First-principles data

We ran BEEF-vdW on triclinic Mo-W-Rh compound MoW₃Rh₈ in P1̄ and found that its density of states within about 0.4 eV of the Fermi energy is 0.767 states/eV per atom.
We ran DFT-LDA on orthorhombic Pt₄SiGe in Pmn2₁ and found that its density of states within about 0.4 eV of the Fermi energy is 0.203 states/eV per atom.
We ran GGA-PBEsol on ZrCo2Sb2 in P-3m1 (at 6 GPa) and found that its calculated bandgap is 0.00 eV.
When triclinic P₄SeO₇ in P1̄ is calculated with B3PW91, the calculated bandgap is 4.84 eV.
We ran HSE06 hybrid DFT on orthorhombic Cs₂PdS₂ (cesium palladium sulfide) in Cmc2₁ ((100)-plane biaxial strain: -3.6%) and found that its longest S–X distance (X = first-shell neighbor) is 2.391 Å and its out-of-plane strain normal to (100) is 1.307 %.
When tetragonal lithium iron(III) oxide in I4₁/amd (magnetic configuration: parallel) is calculated with GGA-PBEsol, the density of states within about 0.4 eV of the Fermi energy is 0.691 states/eV per atom, the spin polarisation of the electronic states near the Fermi level is -52.80 % and the highest spin moment of any atom is 2.482 Bohr magnetons. As measured, LiFeO2 (tetragonal, I41/amd) has an ordered moment of 4.5 μB (for Fe, 77 K).
When RbAs4N3O6 in P6/mmm is calculated with r2SCAN+D3(BJ), the mass per unit volume is 3.829 g cm⁻³, the average nearest-neighbor distance ⟨dNN⟩ is 1.761 Å, the unit-cell edge length a is 5.239 Å, the c-axis length is 9.546 Å and the Rb-site bond length averaged over the 12 nearest neighbours is 3.111 Å.
When tetragonal Pd-Au-In compound PdAu₆In in I4/mmm is calculated with r2SCAN+D3(BJ)-ATM, the density of states within about 0.2 eV of the Fermi energy is 0.282 states/eV per atom.
We ran SCAN+rVV10 on Hf3B2N in P-3m1 (-1.2% uniaxial strain along [0001]) and found that its density of states within about 0.2 eV of the Fermi energy is 0.240 states/eV per atom.
We ran PBEsol+DMFT on tetragonal Fe₃GeO₄ in I4̄2m (at 6 GPa) (remark: not the ground state) and found that its calculated bandgap is 1.69 eV.
We ran PET-OMat-S (machine-learned potential) on YAg2Ga2 in I4/mmm (at 7.5 GPa) and found that its V/N is 18.5 A^3/atom.
When C6Br4O6Ru2 in C2/m (+1.2% shear strain between [100] and [010]) is calculated with rVV10, the calculated minimum direct band gap is 2.076 eV.
We ran GGA-PBEsol on Zr6CrSb2 in P-62m and found that its calculated bandgap is 0.00 eV.
When tetragonal mercury(I) iodide in I4/mmm ((001)-plane biaxial strain: -3%) is calculated with GW (G₀W₀@r2SCAN), the calculated bandgap is 2.55 eV. In experiments on HgI (I4/mmm), the band gap is 2.37 eV (at 300 K, by optical absorption, on a single crystal).
When delafossite silver indium oxide is calculated with DFT-LDA, the Hill shear modulus is 28.68 GPa, the Young's modulus (Voigt–Reuss–Hill average) is 80.39 GPa, the c11 is 183.4 GPa, the c12 is 80.40 GPa and the c13 is 101.9 GPa.
When orthorhombic Ag₂HgGeSe₄ in Pmn2₁ (biaxially strained by +2% in the (001) plane, cell otherwise fixed) is calculated with N12, the calculated bandgap is 0.00 eV.